First-principles data

formula & symmetry & case & theory & result & observed \\
\hline
open-framework elemental silicon (Si24) & - & +0.8% uniaxial strain parallel to [010] & HSE06 & computed direct band gap 1.126 eV; strain energy 0.827 meV per atom; stress along the uniaxial loading direction (positive for tension) 1.527 GPa & unstrained Si (Cmcm): smallest direct gap = 1.51 eV (single crystal, optical absorption) \\
MgHfIrAl & F-43m, cubic & - & HSE06 & computed direct band gap 1.987 eV; median optical transition energy 4.318 eV & - \\
CsNaK$_{2}$I$_{4}$ & P2/m, monoclinic & - & MS-PBEl & computed direct band gap 4.282 eV & - \\
AgBF$_{4}$ (silver fluoborate) & Cmcm, orthorhombic & - & DD-RSH-CAM & computed direct band gap 9.963 eV & - \\